First-principles data

When Na<sub>2</sub>BeSiO<sub>4</sub> (C222<sub>1</sub>, orthorhombic) is calculated with r2SCAN meta-GGA, the net magnetic moment is 0.0 μB/atom.
When calcium iridate (Cmcm, orthorhombic) is calculated with DFT (PBE), the net magnetic moment is 0.0 μB/atom. When CaIrO3 (Cmcm) is measured, the saturation moment per atom is 0.008 μB (polycrystal, 5 K, SQUID magnetometry).
When Zr<sub>2</sub>CuH<sub>2</sub> (I4/mmm, tetragonal) is calculated with r2SCAN meta-GGA, the net magnetic moment is 0.0 μB/atom.
When Cs<sub>6</sub>MgP<sub>2</sub>Te (R-3m, rhombohedral) is calculated with DFT (PBE), the net magnetic moment is 0.0 μB/atom.
We ran r2SCAN+U+rVV10 on LiNiPO<sub>4</sub>·3H<sub>2</sub>O (P3, trigonal) (remark: the magnetic order is undecided) and found that its net magnetic moment is 0.1 μB/atom.
When SrB<sub>2</sub>O<sub>3</sub>F<sub>2</sub> (P2<sub>1</sub>, monoclinic) is calculated with HSE06 hybrid DFT, the net magnetic moment is 0.0 μB/atom.
We ran r2SCAN meta-GGA on RbCuO (Cmcm, orthorhombic) and found that its net magnetic moment is 0.0 μB/atom.
We ran vdW-DF3-opt2 on La<sub>5</sub>Te<sub>4</sub>Br<sub>2</sub> (R-3m, rhombohedral) and found that its net magnetic moment is 0.0 μB/atom.
When BaZn(SeO<sub>3</sub>)<sub>2</sub> (P-1, triclinic) is calculated with DFT (PBE), the net magnetic moment is 0.0 μB/atom.
We ran r2SCAN meta-GGA on Au(IO3)2 (P21/c) and found that its net magnetic moment is 0.0 μB/atom.
When Fe<sub>5</sub>TiS<sub>8</sub> (R-3m, rhombohedral) is calculated with r2SCAN meta-GGA, the net magnetic moment is 0.2 μB/atom.
When SrLaO<sub>2</sub>Cl (Cmcm, orthorhombic) is calculated with r2SCAN+D3, the net magnetic moment is 0.0 μB/atom.
When LaCu<sub>2</sub>Sn<sub>2</sub> (P4/nmm, tetragonal) is calculated with r2SCAN meta-GGA, the net magnetic moment is 0.0 μB/atom.
We ran r2SCAN meta-GGA on ScPt<sub>2</sub>Si<sub>2</sub> (Pbcm, orthorhombic) and found that its net magnetic moment is 0.0 μB/atom.
When LaTaO4 (C2/c) is calculated with HSE06 hybrid DFT, the net magnetic moment is 0.0 μB/atom.
When Mn2FeIr4Ga (I4/mmm) is calculated with r2SCAN meta-GGA, the net magnetic moment is 0.0 μB/atom.
We ran r2SCAN+U on NaCaVF<sub>5</sub> (C2/m, monoclinic) and found that its net magnetic moment is 0.0 μB/atom.
When K2GeBr6 (Fm-3m) is calculated with rev-vdW-DF2, the net magnetic moment is 0.0 μB/atom.
When HgReCl<sub>6</sub> (R-3, rhombohedral) is calculated with r2SCAN+rVV10, the net magnetic moment is 0.0 μB/atom.
When indium monotelluride (Pm-3m, cubic) is calculated with r2SCAN meta-GGA, the net magnetic moment is 0.0 μB/atom.
We ran r2SCAN+U on Ba<sub>6</sub>Mn<sub>2</sub>PdTe<sub>3</sub>O<sub>18</sub> (Immm, orthorhombic) (remark: the magnetic order is undecided) and found that its net magnetic moment is 0.3 μB/atom.
When LiCrMo<sub>2</sub>O<sub>8</sub> (P2, monoclinic) is calculated with r2SCAN+U, the net magnetic moment is 0.0 μB/atom.
When VWC<sub>2</sub> (P6<sub>3</sub>/mmc, hexagonal) is calculated with r2SCAN meta-GGA, the net magnetic moment is 0.0 μB/atom.
We ran r2SCAN meta-GGA on CaNi4Mn3O12 (Im-3) and found that its net magnetic moment is 0.8 μB/atom.
When SmNi₃Sn₂ (P6/mmm, no. 191) is calculated with DFT (PBE) (remark: 4f moments left out), the net magnetic moment is 0.0 μB/atom.
When titanium dichloride (P-3m1, trigonal) is calculated with HSE06 hybrid DFT, the net magnetic moment is 0.0 μB/atom.
When LaTh<sub>2</sub>PS<sub>4</sub> (Pna2<sub>1</sub>, orthorhombic) is calculated with r2SCAN+rVV10, the net magnetic moment is 0.0 μB/atom.
We ran DFT (PBE) on Mg<sub>7</sub>Bi (P-6m2, hexagonal) and found that its net magnetic moment is 0.0 μB/atom.
We ran r2SCAN+U on iron tetrapolyvanadate (P-1, triclinic) and found that its net magnetic moment is 0.0 μB/atom.
We ran r2SCAN meta-GGA on La<sub>3</sub>Au<sub>4</sub>InSn<sub>2</sub> (P3m1, trigonal) and found that its net magnetic moment is 0.0 μB/atom.
When CuCrF<sub>6</sub> (R32, rhombohedral) is calculated with r2SCAN+U, the net magnetic moment is 0.0 μB/atom.
We ran r2SCAN meta-GGA on TaBS4 (I41/a) and found that its net magnetic moment is 0.0 μB/atom.